Computed values

digadolinium carbide (Gd₂C) [R-3m] (uniaxially strained by -3% along [0001], zero transverse strain) was studied in DFT (PBEsol), where its total magnetic moment per atom equals 5.12 μB per atom. In experiments on unstrained Gd2C (anti-CdCl2-type layered rhombohedral, R-3m), the saturation moment per atom is 5.2 μB (single crystal, 2 K, vibrating sample magnetometry).

Within MACE-MPA-0 (machine-learned potential), Cu₃Ag₂Co [P3m1] is found to have a lowest optical phonon frequency at Γ (imaginary shown as negative) of 41.00 1/cm.

Within HISS, Zr₂B₃ [Cmcm] (uniaxial strain ∥ [001]: +1%) is found to have a cell volume per atom of 11.5 A^3/atom.

ordered Sb₂S₀.₅Se₁.₅Te [R3m] was studied in sX-LDA, where its calculated Eg (direct) equals 0.540 eV.

Within r2SCAN meta-GGA, Si₅Te₆ [C2/m] (in the Si₅Se₆ lattice) is found to have a mean distance to the closest neighbouring atom of 2.667 Å and an avg. NN distance at the Te site (5 neighbors) of 2.689 Å.

Co₅Cu [Cmmm] (biaxial ε∥ = +2.25%, (100) plane) was studied in MVS, where its calculated VBM–CBM gap equals 0.00 eV.

Sn₂H₆Cl₅SeTa [Cmc2₁] was studied in rVV10 (remark: without LO-TO splitting), where its ω_max(Γ) equals 1917 1/cm.

Within SOGGA11-X, Mn₂GeBr₆ [P-31m] is found to have a largest on-site spin moment of 4.587 μ_B.

PdPt₂RhSc₄ [R-3m] was studied in MACE-MPA-0 (machine-learned potential), where its cell volume per atom equals 17.7 A^3/atom.

Within DFT-LDA, Sb₄Te₂S [R-3m] is found to have a Voigt–Reuss–Hill shear modulus of 28.39 GPa, an E_VRH of 71.35 GPa, an elastic stiffness c11 of 98.06 GPa, an elastic stiffness c12 of 29.48 GPa, an elastic stiffness c13 of 35.50 GPa and an elastic stiffness c33 of 56.11 GPa.

Within r2SCAN meta-GGA, VIn₂F₆ [C2/m] (NM calculation) (remark: doubtful: it includes the strain energy of another functional's geometry) is found to have a relative energy vs. FM start of 705.2 meV per V atom.

Within HSE06+D3, carbon dioxide (CO₂) [Pnma] (at 1.5 GPa) is found to have a me* of 0.76 m₀.

Within DFT-LDA, a nanosheet of Ge₂Bi₂Te₅ is found to have a me* of 0.09 m₀.

CoFe₂ [P-3m1] (biaxial ε∥ = -1.2%, (0001) plane) was studied in PBEsol+SOC, where its density of electronic states g(E) within roughly 0.2 eV on either side of the Fermi level equals 0.763 states/eV per atom, its largest on-site spin moment equals 2.476 μ_B and its largest single-atom μ_orb (magnitude) equals 0.081 μ_B.

NbTiSnS6 [P3m1] was studied in HSE06 hybrid DFT (remark: doubtful: it includes the strain energy of another functional's geometry), where its heat of formation equals -0.94 eV/atom.

Cu₄MgP₂ [P4₂/mnm] was studied in MACE-MPA-0 (machine-learned potential), where its heat of formation equals -0.21 eV/atom.

Within sX-LDA, ordered PbCdS₀.₅Se₁.₅ [Cm] (at 1.5 GPa) is found to have a calculated VBM–CBM gap of 0.83 eV.

Within SCAN+rVV10, magnesium tetraboride (MgB₄) [Pnma] (biaxial ε∥ = +1.2%, (100) plane) is found to have a calculated Eg (direct) of 0.927 eV.

HgRuBa₂O₆ [Fm-3m] was studied in r2SCAN meta-GGA, where its density of electronic states g(E) within roughly 0.2 eV on either side of the Fermi level equals 0.563 states/eV per atom, its DOS spin polarization near EF equals 99.32 % and its largest on-site spin moment equals 1.212 μ_B.

Y7Ni2TeSe [Imm2] (+1% uniaxial strain along [001]) was studied in SOGGA (remark: doubtful: the average over energy may be far from the value at the Fermi level itself, and can even change the other way), where its density of electronic states g(E) within roughly 0.4 eV on either side of the Fermi level equals 0.929 states/eV per atom.

Within SevenNet-0 (machine-learned potential), Co₂Fe₅Ge [I4/mmm] is found to have an elastic stiffness c11 of 123.4 GPa, an elastic stiffness c12 of 164.3 GPa, an elastic stiffness c13 of 95.39 GPa, an elastic stiffness c33 of 187.3 GPa and an elastic stiffness c44 of 106.8 GPa.

Within OFR2, MoNb₂Se₆ [C2/m] (remark: doubtful: it includes the strain energy of another functional's geometry) is found to have a heat of formation of -0.81 eV/atom.

Al₂Bi₂BaO₇ [R32] was studied in SevenNet-0 (machine-learned potential), where its lowest optical phonon frequency at Γ (imaginary shown as negative) equals -43.55 1/cm.

PdK₂Se₂ [Cmc2₁] (in the K₂PdS₂ lattice) was studied in revTPSS, where its me* equals 0.64 m₀.

Within PBEsol+DMFT, PdPt₄FeP [P4/mmm] is found to have a maximum dynamically screened moment of a d shell in the paramagnetic state of 3.067 μ_B and a largest instantaneous d-electron local moment of 3.170 μ_B.

Within r2SCAN+D3(BJ), C13H9NSe [P212121] (at 1 GPa) is found to have a cell volume per atom of 9.8 A^3/atom. Experimentally, C13H9NSe (P212121) at ambient pressure has a volume of 10.91 Å³/atom (163 K, diffraction).

Within PBE0-1/3, C₁₂H₁₄MnN₄O₁₄ [P-1] (at 1.5 GPa) is found to have a total magnetic moment per atom of 0.11 μB per atom.

Within r2SCAN meta-GGA, Mo₂MgCaN₆ [P1] (biaxial ε∥ = +1%, (010) plane) is found to have a strain energy of 1.275 meV atom⁻¹ and a mean biaxial stress (tension positive) of 1.686 GPa.

Within HSE06 hybrid DFT, CS2 [P42/mnm] (at 1.5 GPa) is found to have a calculated VBM–CBM gap of 3.21 eV.

Na₆PO₅Br [F-43m] was studied in DFT (PBEsol), where its density ρ equals 2.622 g/cm^3, its mean distance to the closest neighbouring atom equals 2.051 Å, its unit cell dimension a equals 9.409 Å and its avg. NN distance at the Na site (3 neighbors) equals 2.271 Å.

Within DFT (PBEsol), Ni₈Si [I4/mmm] is found to have a cell volume per atom of 10.3 A^3/atom.

Within DFT (PBEsol), ZnLiNaTe₂ [P3m1] is found to have a calculated VBM–CBM gap of 0.86 eV.